{"compound": "BaSrCoO₃", "space_group": "C2/c", "method": "r²SCAN", "net spin moment [μB/atom]": 0.00}
{"compound": "NdGdV₂O₆", "space_group": "P4/mmm", "method": "HSE06", "remark": "doubtful", "net spin moment [μB/atom]": 1.40}
{"compound": "CoNi₃O₄", "space_group": "Cmmm", "system": "under uniaxial strain of +3% in the [001] direction", "method": "AM05", "net spin moment [μB/atom]": 0.87}
{"compound": "Na₂CuF₄", "space_group": "P2₁/c", "system": "ε_biax = +0.75% in the (100) plane", "method": "PBEsol", "net spin moment [μB/atom]": 0.14}
{"compound": "RuCo₃", "space_group": "R-3m", "system": "ε_biax = -2% in the (0001) plane", "method": "PBE", "net spin moment [μB/atom]": 1.02}
{"compound": "Hf₂VS₄Se₂", "system": "ultrathin sheet", "method": "r²SCAN", "net spin moment [μB/atom]": 0.12}
{"compound": "PdNi₃", "space_group": "Cmmm", "method": "PBE", "net spin moment [μB/atom]": 0.57, "expt.": "Ni0.75Pd0.25 (alloy, Fm-3m): saturation moment per atom = 0.59 μB"}
{"compound": "MnFe₃", "space_group": "P4/mmm", "system": "+3% biaxial strain in (100), no Poisson relaxation", "method": "PBEsol", "net spin moment [μB/atom]": 1.86}
{"compound": "Li2MnF4", "space_group": "Cmmm", "system": "-1% biaxial strain in the (001) plane", "method": "PBEsol", "net spin moment [μB/atom]": 0.71}
{"compound": "manganese bismuth (MnBi)", "space_group": "P6₃/mmc", "system": "P = 6 GPa", "method": "LDA", "net spin moment [μB/atom]": 1.22, "expt.": "MnBi (NiAs type, low-temperature phase, P63/mmc) at ambient pressure: saturation moment per atom = 1.92 μB"}
{"compound": "manganese phosphorus trisulfide (MnPS₃)", "space_group": "C2/m", "system": "ε_biax = +1% in the (001) plane", "method": "LDA", "net spin moment [μB/atom]": 0.00}
{"compound": "Bi₂RuFeO₆", "space_group": "R3", "method": "HSE06", "remark": "doubtful", "net spin moment [μB/atom]": 0.40}
{"compound": "Co₂NiZn", "space_group": "P4/mmm", "method": "PBEsol", "net spin moment [μB/atom]": 0.87}
{"compound": "MnNbP₂", "space_group": "P-3m1", "system": "P = 3 GPa", "method": "PBE", "net spin moment [μB/atom]": 0.47}
{"compound": "HfV₃N₄", "space_group": "P4/mmm", "system": "using the HfTi₃N₄ cell parameters", "method": "rSCAN", "remark": "doubtful", "net spin moment [μB/atom]": 0.23}
{"compound": "AgCu₃Co₂Bi₂", "space_group": "R3m", "method": "PBEsol", "net spin moment [μB/atom]": 0.17}
{"compound": "MgMn₂Se₄", "space_group": "Fd-3m", "method": "HSE03", "remark": "doubtful: the run may have ended in a false, metastable or unconverged electronic or spin state", "net spin moment [μB/atom]": 0.57}
{"compound": "CaF2-type chromium dioxide", "method": "PW91", "net spin moment [μB/atom]": 0.67, "expt.": "CrO2 (phase not stated): saturation moment per atom = 0.64 μB (10 K)"}
{"compound": "RbCoAs₃O₉", "space_group": "P1", "method": "r²SCAN", "net spin moment [μB/atom]": 0.21}
{"compound": "CuZn₅O₆", "space_group": "P31m", "method": "PBE", "net spin moment [μB/atom]": 0.08}
{"compound": "Li2Ni2SeO6", "space_group": "C2/m", "method": "r²SCAN", "net spin moment [μB/atom]": 0.00}
{"compound": "Eu3O2S", "space_group": "P-3m1", "method": "PBEsol", "net spin moment [μB/atom]": 3.45}
{"compound": "TiNbO₄", "space_group": "P-4m2", "system": "using the TiGeO₄ cell parameters", "method": "SCAN", "net spin moment [μB/atom]": 0.17}
{"compound": "CuV₂O₄", "space_group": "P-1", "method": "PBE+U", "net spin moment [μB/atom]": 0.43}